Calculated properties

When GeMgZn [Pnma, No. 62] is calculated with r²SCAN, the shear modulus μ is 29 GPa and the modulus of elasticity is 77 GPa.

We ran r²SCAN on PrPa2O6 [Immm] (remark: 4f moments left out) and found that its net magnetization is 0.11 μ_B/atom.

When CaGeN2 [R-3m] is calculated with HSE06, the calculated smallest valence-to-conduction band separation at the same k-point is 3.08 eV.

When carbon in an interstitial position in NbPRh [Pnma, No. 62] is calculated with r²SCAN, the binding energy (BE) of one additional C atom is -2.59 eV, the change in cell volume induced by one extra carbon atom is 9.4 Å^3 and the change in total magnetic moment of the cell on adding one C atom is 0.00 Bohr magnetons.

When β-As2Te3 is calculated with vdW-DF-cx, the net magnetization is 0.00 μ_B/atom.

When Sn6SiO8 [P63mc] is calculated with HSE06, the calculated smallest valence-to-conduction band separation at the same k-point is 2.54 eV and the calculated SOC-corrected band gap is 2.52 eV.

We ran r²SCAN on CDy2N2O2 [P-3m1, No. 164] and found that its ion-clamped dielectric constant (r²SCAN) is 3.85.

When the (100) surface of LaPt2Zn4 [P42/mnm] is calculated with r²SCAN, the r²SCAN adsorption energy E_ads of molecularly adsorbed H2 is -0.09 eV.

We ran LDA on Y4ZrN5 [I4/m] and found that its compression modulus is 202 GPa.

When GeLa6Sb2 [Amm2, No. 38] is calculated with r²SCAN+rVV10, the mean atomic volume is 32.0 A^3/atom.

When Ca6MoO8 [Fm-3m, No. 225] is calculated with r²SCAN+U, the shear modulus μ is 72 GPa and the modulus of elasticity is 178 GPa.

We ran r²SCAN on As3Pd2Sr3 [Cmcm, No. 63] and found that its shear modulus μ is 33 GPa and its modulus of elasticity is 84 GPa.

We ran r²SCAN on Fe2GeO5 [P-1, No. 2] and found that its compression modulus is 141 GPa.

When scheelite O4TbV is calculated with r²SCAN, the compression modulus is 159 GPa. In experiments on O4TbV (I41/a), the bulk modulus is 163 GPa (powder, high-pressure XRD in neon).

When the (107) surface plane of MoSi2-type PdZr2 is calculated with r²SCAN+rVV10, the surface formation energy is 2.04 J/m2.

We ran r²SCAN on La4N3O [Cmmm, No. 65] and found that its mean atomic volume is 18.2 A^3/atom.

When orthorhombic BiNbO4 is calculated with derived from HSE06, and from the study of self-trapping (r²SCAN, with the carrier's self-interaction removed), with any spin-orbit correction, the calculated separation of the self-trapped hole level from the CBM (any SOC correction included in the gap) is 2.74 eV.

When the (001) surface plane of CaO12Sr3Ti4 [P4/mmm, No. 123] is calculated with r²SCAN, the surface formation energy is 1.21 J/m2.

We ran r²SCAN on Mo2N7Sr5 [P-1, No. 2] and found that its mean atomic volume is 17.8 A^3/atom. In the lab, Mo2N7Sr5 (P-1) shows a volume of 17.53 Å³/atom (diffraction).

We ran r²SCANh on In8Mg15N32P8Sn [P1, No. 1] and found that its net magnetization is 0.00 μ_B/atom.

When As12AuGe8P4Zn7 [P1, No. 1] is calculated with r²SCAN, the net magnetization is 0.00 μ_B/atom.

We ran r²SCAN on the (11-23) surface plane of OZr6 [P-31m, No. 162] and found that its surface formation energy is 1.90 J/m2.

We ran r²SCAN on Bi2LaPb2 [R-3m, No. 166] and found that its net magnetization is 0.00 μ_B/atom.

We ran an optimally tuned hybrid (PBE-based) on Ga2O7Si2 [P21/c, No. 14] and found that its tuned short-range exact-exchange mixing parameter is 34.0 % and its spread Ω of the Wannier function used in the optimal tuning is 0.87 Å².

When RbLa2CuSe4 [Cmcm] is calculated with HSE06, the calculated smallest valence-to-conduction band separation at the same k-point is 1.98 eV, the calculated SOC-corrected band gap is 1.85 eV, the density is 5.18 g/cm3 and the energy above the lowest-energy combination of other phases is -13 meV atom⁻¹.

We ran r²SCAN on Al3Fe8 [R-3m, No. 166] and found that its ΔE for the lowest-energy site swap of two unlike atoms is -0.17 eV.

When LiO2RbSn [C2/m, No. 12] is calculated with r²SCAN+rVV10, the compression modulus is 28 GPa.

We ran r²SCAN on CuInSe4Zn2 [I-4, No. 82] and found that its net magnetization is 0.00 μ_B/atom.

When the (10-11) surface plane of Nd4O14TiZr3 [R-3m, No. 166] is calculated with r²SCAN, the surface formation energy is 1.13 J/m2.

We ran r²SCAN on the (0001) surface plane of CoNiSi4 [R-3m, No. 166] (remark: on the first side of (0001), S nearest to Si, H to Co) and found that its energy barrier for H2S dissociation from the molecularly adsorbed state (r²SCAN) is 0.22 eV, its dissociative adsorption barrier of gas-phase H2S (r2SCAN) is 0.06 eV and its E_TS for H2S dissociation in r2SCAN is 0.062 eV.

We ran r²SCAN, against HSE06's band edges on beryllium on the silicon site in β-B3Si and found that its acceptor energy level E_A measured from the top of the valence band is 1.11 eV and its deepest defect energy level (above the VBM or below the CBM, whichever is closer) is 1.07 eV.

We ran PBEsol on HfMnSb2 [P-3m1, No. 164] and found that its mean atomic volume is 21.4 A^3/atom.